Within rev-vdW-DF2, Pt$_3$S$_4$Se$_2$ (P-3m1) (keeping the Ge$_3$S$_4$Se$_2$ lattice) is found to have a calculated band gap of 0.76 eV.
CdMgSSe (Cm) was studied in GGA-PBE, where its calculated band gap equals 1.66 eV.
Within r²SCAN, CsInMoS4 (F-43m) is found to have a calculated band gap of 0.97 eV.
Ga$_2$Al$_3$NP$_4$ (Cm) ((100) biaxial strain, ε$_∥$ = -1.5%, ε$_⊥$ = 0) was studied in revPBE+D3, where its calculated band gap equals 1.08 eV.
When unstrained La2Ni2In (tetragonal Mo2FeB2 type, P4/mbm) is measured, the band gap is 0 eV (metallic, no gap). Within LAK, La$_2$Ni$_2$In (P4/mbm) (shear strain of +4.5% between the [110] and [001] directions) is found to have a calculated band gap of 0.00 eV.
Within r2SCAN+rVV10, ScBi$_2$TiO$_6$ (R3) ((0001) biaxial strain, ε$_∥$ = -4.5%, ε$_⊥$ = 0) is found to have a calculated band gap of 0.00 eV.
Within rSCAN, RuCoNi$_2$B$_4$ (Pm) is found to have a calculated band gap of 0.00 eV.
Nb$_4$Ir$_3$P$_8$ (P-4m2) was studied in GGA-PBE, where its calculated band gap equals 0.00 eV.
Within HSEsol, RuNbO$_4$ (Cmmm) (+1.6% uniaxial deformation along [100], cell otherwise fixed) is found to have a calculated band gap of 0.00 eV.
perovskite LaInO$_3$ (uniaxial strain ∥ [010]: -1.5%) was studied in HSE06@PBE, where its calculated band gap equals 4.09 eV.
Within HSE, Zn$_5$Hg$_2$SeTe$_6$ (Imm2) (keeping the Cd$_5$Hg$_2$SeTe$_6$ lattice) is found to have a calculated band gap of 0.74 eV.
When La7Ni3 (P63mc) is measured, the band gap is 0 eV (a metal, no gap). Within r²SCAN, La$_7$Ni$_3$ (P6$_3$mc) is found to have a calculated band gap of 0.00 eV.
ordered Ga$_{0.5}$In$_{1.5}$O$_3$ (Pm) was studied in mBJ, where its calculated band gap equals 2.92 eV.
ordered Mo$_{0.5}$W$_{0.5}$Se$_3$ (P4mm) was studied in AM05, where its calculated band gap equals 0.00 eV.
Experimentally, unstrained AgGaSe2 (I-42d) has a band gap of 1.83 eV (direct). chalcopyrite AgGaSe2 (I-42d) (-1.6% uniaxial strain along [100]) was studied in PBE0@PBE, where its calculated band gap equals 1.91 eV.
In experiments on unstrained TiSi (Pnma), the band gap is 0 eV (metallic, no gap). Within TPSS, FeB-type TiSi (Pnma) (uniaxial strain ∥ [001]: -1%) is found to have a calculated band gap of 0.00 eV.
Within GW (G0W0 from PBE), ordered Al$_{1.5}$Ga$_{0.5}$S$_3$ (R3) (uniaxial strain ∥ [0001]: +0.75%) is found to have a calculated band gap of 2.75 eV.
Within PBE+D3(BJ), B$_4$N$_3$As (Pmm2) ((100)-plane biaxial strain: +0.5%) is found to have a calculated band gap of 0.00 eV.
Within GGA-PBEsol, SrPb (Cmcm) (+2% uniaxial deformation along [100], cell otherwise fixed) is found to have a calculated band gap of 0.00 eV.
Si$_6$Ge$_5$Sn (P3m1) (uniaxial strain ∥ [0001]: +2%) was studied in GFN1-xTB (tight binding), where its calculated band gap equals 0.00 eV.
Ag$_2$H$_2$OS (Pm) was studied in PBE+U (remark: doubtful: it relaxed to a cell whose proportions differ from the given one's by over 8%), where its calculated band gap equals 0.08 eV.
Within HSE, GeSi$_2$O$_6$ (C222) (at 6 GPa) is found to have a calculated band gap of 6.75 eV.
Within HSE, ordered MoSe$_{1.25}$Te$_{0.75}$ (Pm) ((001)-plane biaxial strain: -0.5%) is found to have a calculated band gap of 1.09 eV.
Within rSCAN, an ultrathin sheet of ZrSeTe (+1.6% in-plane uniaxial strain perpendicular to the shortest lattice vector) is found to have a calculated band gap of 0.00 eV.